tetragonal CaAg₂Si₂ (space group I4/mmm) (+1.2% (100) biaxial strain) was studied in r2SCAN, where its mean atomic volume equals 19.3 Å³ per atom.
cubic Cs₂KRhCl₆ (space group Fm3̄m) was studied in PBEsol, where its mean atomic volume equals 29.1 Å³ per atom.
CSe2 (space group Cmce) was studied in r²SCAN+D3(BJ), where its mean atomic volume equals 28.9 Å³ per atom.
VS (space group Pnma) was studied in r2SCAN, where its mean atomic volume equals 13.5 Å³ per atom. Experiment gives it a volume of 14.11 Å³/atom (diffraction).
C2H6Cl2STe (space group P21) was studied in SevenNet-l3i5+D3(BJ) (machine-learned potential), where its mean atomic volume equals 14.7 Å³ per atom.
Within LDA, CsCl-type strontium telluride (space group Pm3̄m) (at 1 gigapascals) is found to have a mean atomic volume of 30.7 Å³ per atom.
Within PBEsol, rhombohedral Sc₂InSe (space group R3̄m) is found to have a mean atomic volume of 21.7 Å³ per atom.
rhombohedral Al₄NPSb₂ (space group R3m) was studied in PET-MAD-S 1.6 (machine-learned potential), where its mean atomic volume equals 21.9 Å³ per atom.
tetragonal PdNi₃ (space group I4/mmm) was studied in PET-OMat-S (machine-learned potential), where its mean atomic volume equals 12.0 Å³ per atom.
monoclinic Hf₂MnSe₄ (space group C2/m) was studied in r2SCAN, where its mean atomic volume equals 21.8 Å³ per atom.
Within vdW-DF-cx, rhombohedral Tl₃AsS₃ (space group R3m) (+1.6% (0001) biaxial strain) is found to have a mean atomic volume of 26.4 Å³ per atom. Experimentally, unstrained Tl3AsS3 (R3m) has a volume of 26.41 Å³/atom (diffraction).
15R-silicon carbide (uniaxial strain ε = +1.6% along [11̄00]) was studied in GFN1-xTB (tight binding), where its mean atomic volume equals 11.4 Å³ per atom. Experiment gives unstrained SiC (P3m1) a volume of 10.35 Å³/atom (diffraction).
Within r²SCAN+rVV10, monoclinic Pt₂NiAg₃ (space group C2/m) is found to have a mean atomic volume of 15.1 Å³ per atom.
Within vdW-DF2, MgAg2SnSe4 (space group I-42m) (+0.75% biaxial strain in the (110) plane) is found to have a mean atomic volume of 30.8 Å³ per atom.
tetragonal Hf₄NbC₅ (space group I4/m) was studied in r2SCAN, where its mean atomic volume equals 12.2 Å³ per atom.
Within r2SCAN, orthorhombic Ca₈Hg₆AlCd (space group Cmmm) is found to have a mean atomic volume of 26.6 Å³ per atom.
Within LAK, tetragonal CaTiIrAl (space group P4/nmm) is found to have a mean atomic volume of 17.8 Å³ per atom.
orthorhombic Cd₃FeGe₂O₈ (space group Pmc2₁) was studied in PBE+U, where its mean atomic volume equals 13.7 Å³ per atom.
Ti3Se4 (space group P63/m) was studied in PET-OMat-S (machine-learned potential), where its mean atomic volume equals 21.8 Å³ per atom.
monoclinic MgZnBiSbN₄ (space group Pc) (+2% (001) biaxial strain) was studied in r2SCAN, where its mean atomic volume equals 15.0 Å³ per atom.
BaAg2SnSe2Te2 (space group Fmm2) was studied in PET-OMAD-S (machine-learned potential), where its mean atomic volume equals 29.9 Å³ per atom.
BaAl2PbO6 (space group R-3) was studied in N12, where its mean atomic volume equals 14.6 Å³ per atom.
rhombohedral gallium(III) sulfide (Ga₂S₃) (space group R3̄m) (at 4.5 gigapascals) was studied in PET-OMAD-S+D3(BJ) (machine-learned potential), where its mean atomic volume equals 16.4 Å³ per atom. As measured, Ga2S3 (Cc) at ambient pressure has a volume of 21.34 Å³/atom (294 K, diffraction).
tetragonal HfZr₄N₅ (space group I4/mmm) (-2.4% (001) biaxial strain) was studied in PET-MAD-S 1.6 (machine-learned potential), where its mean atomic volume equals 11.6 Å³ per atom.
orthorhombic In₃BN₂As₂ (space group Pmm2) was studied in PET-MAD-S 1.6 (machine-learned potential), where its mean atomic volume equals 17.7 Å³ per atom.
orthorhombic Hf₃Co₆B₃Si₂Ge (space group Fmm2) (-0.75% (001) biaxial strain) was studied in r²SCAN+rVV10+SOC, where its mean atomic volume equals 11.5 Å³ per atom.
Within HSE06, orthorhombic Cs₂PbF₂Br₂Cl₂ (space group Fmmm) is found to have a mean atomic volume of 33.2 Å³ per atom.
Within r2SCAN, tetragonal MnCu₂NiTe₄ (space group P4̄2m) is found to have a mean atomic volume of 24.5 Å³ per atom.
Within SevenNet-l3i5 (machine-learned potential), Sr2UZnO6 (space group Fm-3m) is found to have a mean atomic volume of 14.4 Å³ per atom.
Hf3PtS8 (space group P-3m1) was studied in PET-MAD-S 1.6+D3(BJ) (machine-learned potential), where its mean atomic volume equals 21.3 Å³ per atom.
rhombohedral Sc₄Co₃ (space group R3̄m) was studied in HSE06, where its mean atomic volume equals 16.7 Å³ per atom.
Ni5GaAs (space group P4/mmm) was studied in PET-OMat-S (machine-learned potential), where its mean atomic volume equals 12.3 Å³ per atom.